First-principles data

Crystal & Space group & System & Method & Remark & Result & expt. \\
\hline
FeNiAs & P4/nmm & - & r2SCAN & - & enthalpy of formation -0.1 eV per atom & - \\
VTcCl₆ & P31c & - & r2SCAN+rVV10 & - & enthalpy of formation -1.4 eV per atom & - \\
CaMn2Ni3 & P6/mmm & - & r2SCAN & - & theoretical density 5.95 g/cm3; cohesive energy per atom 3.88 eV per atom; density of states at the Fermi level 0.298 per eV per atom & - \\
ScFe₂Ge₂ & I4/mmm & - & r2SCAN & - & V/N 16 A^3/atom & - \\
Ac₂ZrS₅ & Pbam & - & r2SCAN & the crystal is unstable & reaction energy for loss of solid sulfur 1.82 eV per S atom & - \\
CaOs2P2 & I4/mmm & - & r2SCAN+rVV10 & - & theoretical density 10.02 g/cm3; signed distance to the hull of all other phases (positive above) -26 meV atom⁻¹; cohesive energy per atom 6.03 eV per atom; density of states at the Fermi level 0.26 per eV per atom & - \\
Sm₂ZnSb₄ & P4̄m2 & - & r2SCAN & 4f moments left out & magnetic moment per atom 0.0 μ_B/atom & - \\
MnFeCu₂P₂ & P4₂22 & - & r2SCAN & - & enthalpy of formation -0.2 eV per atom & - \\
KCeGa₈ & P4/mmm & - & r2SCAN & - & V/N 21 A^3/atom & - \\
magnesium tellurite & R3̄ & - & r2SCAN+rVV10 & - & B0 40 GPa & - \\
CaCd₂P₂ & P3̄m1 & - & PBE & - & V/N 23 A^3/atom & volume 22.28 Å³/atom (diffraction) \\
ThHfO₄ & P4̄m2 & - & HSE06 & - & magnetic moment per atom 0.0 μ_B/atom & - \\
CoAlWO₆ & P312 & - & r2SCAN & - & enthalpy of formation -2.3 eV per atom & - \\
Fe2ClF5 & I41md & - & r2SCAN+U & - & V/N 19 A^3/atom & - \\
LaAgF₄ & P4/mmm & - & r2SCAN & - & reaction energy for F₂ evolution 3.95 eV per molecule; first-stage gravimetric F₂ release capacity 1.8 % & - \\
NaLa₂VO₆ & P2₁/c & without spin polarization & r2SCAN & - & theoretical density 5.81 g/cm3; cohesive energy per atom 6.18 eV per atom & - \\
Pb₂PdGe₂O₇ & C2/c & - & r2SCAN & - & enthalpy of formation -1.4 eV per atom & - \\
Li₅Al₃V₂O₁₀ & C2/m & - & r2SCAN+U & - & largest atomic magnetic moment 1.52 Bohr magnetons; magnetic energy difference ΔE = E_other − EFM (lowest-energy other order) -2 meV per magnetic atom & - \\
CsYZnSe₃ & Cmcm & - & r2SCAN+rVV10 & - & theoretical density 4.90 g/cm3; signed distance to the hull of all other phases (positive above) -27 meV atom⁻¹; cohesive energy per atom 4.15 eV per atom & density 4.864 g/cm³ (orthorhombic, single crystal, 153 K, X-ray density) \\
Lu₂InN₃ & P3̄m1 & - & r2SCAN & - & theoretical density 10.72 g/cm3; signed distance to the hull of all other phases (positive above) 63 meV atom⁻¹; cohesive energy per atom 5.59 eV per atom & - \\
Cs3RbTe4 & P-6m2 & - & r2SCAN+rVV10 & - & enthalpy of formation -1.0 eV per atom & - \\
Cs2KMnF6 & I4/mmm & - & r2SCAN & the magnetic order is undecided & largest atomic magnetic moment 3.26 Bohr magnetons; μ0M 0.25 T; magnetic energy difference ΔE = E_other − EFM (lowest-energy other order) 0.0 meV per magnetic atom & - \\
W₃MnB₄ & Imm2 & - & PBEsol & - & magnetic moment per atom 0.0 μ_B/atom & - \\
Sr₂BiRhO₆ & P2₁/c & - & r2SCAN & - & magnetic moment per atom 0.0 μ_B/atom & - \\